Calculated properties

We ran LDA on BrFKRb (Pmmm) and found that its theoretical smallest valence-to-conduction band gap at the same k-point is 4.493 eV.
We ran HSEsol on rutile titanium(IV) oxide (+0.75% biaxial strain in the (001) plane) and found that its theoretical smallest valence-to-conduction band gap at the same k-point is 3.355 eV. Experiment gives unstrained TiO2 (rutile, P42/mnm) a smallest direct gap of 3.2 eV.
When ferroelectric orthorhombic hafnium(IV) oxide is calculated with PBE0@PBE, the theoretical smallest valence-to-conduction band gap at the same k-point is 7.255 eV. Experiment gives HfO2 (monoclinic, P21/c) a smallest direct gap of 5.61 eV (powder, 300 K, diffuse reflectance).
When AsCdPTi (R3m) is calculated with r2SCAN, the theoretical smallest valence-to-conduction band gap at the same k-point is 1.381 eV.
When LaMgO4Y (I4mm) (at 6 GPa) is calculated with B3LYP, the theoretical smallest valence-to-conduction band gap at the same k-point is 4.700 eV.
When MgZn4CdO6 (P3m1) (+0.8% biaxial strain in the (0001) plane) is calculated with HSE06@PBE, the theoretical smallest valence-to-conduction band gap at the same k-point is 1.905 eV.
We ran HSE06@PBE on ordered Si0.75Ge0.25O2 (R-3) (-1.5% biaxial strain in the (0001) plane) and found that its theoretical smallest valence-to-conduction band gap at the same k-point is 5.252 eV.
When Sc2InGaS6 (P-6m2) is calculated with TPSS, the theoretical smallest valence-to-conduction band gap at the same k-point is 0.318 eV.
When wurtzite beryllium monoxide (P63mc) (+2.4% biaxial strain in the (0001) plane) is calculated with HSE06, the theoretical smallest valence-to-conduction band gap at the same k-point is 8.824 eV. In experiments on unstrained BeO (wurtzite, P63mc), the band gap is 10.5 eV (approximate value).
We ran PBE+D3(BJ) on In4Ga4SSe7 (P3m1) (at 8 GPa) and found that its theoretical smallest valence-to-conduction band gap at the same k-point is 0.906 eV.
When ordered PbSe0.75Te0.25 (P4mm) is calculated with r2SCAN, the theoretical smallest valence-to-conduction band gap at the same k-point is 0.463 eV.
When InO3Sc (R32) is calculated with HSEsol, the theoretical smallest valence-to-conduction band gap at the same k-point is 4.441 eV.
We ran AM05 on hafnium germanate (HfGeO4) (Pmmn) (on the lattice of HfZrO4) and found that its theoretical smallest valence-to-conduction band gap at the same k-point is 0.382 eV.
When SnSi5C6 (Cm) (-3% biaxial strain in the (001) plane) is calculated with GW (G₀W₀@PBE), the theoretical smallest valence-to-conduction band gap at the same k-point is 2.321 eV.
We ran TASK on Mo2SSe2Te (P3m1) (-2.25% uniaxial strain along [0001], other dimensions held) and found that its theoretical smallest valence-to-conduction band gap at the same k-point is 0.825 eV.
When Br2ITl3 (P-6m2) (+1% uniaxial strain along [0001]) is calculated with HSE06@PBE, the theoretical smallest valence-to-conduction band gap at the same k-point is 2.226 eV.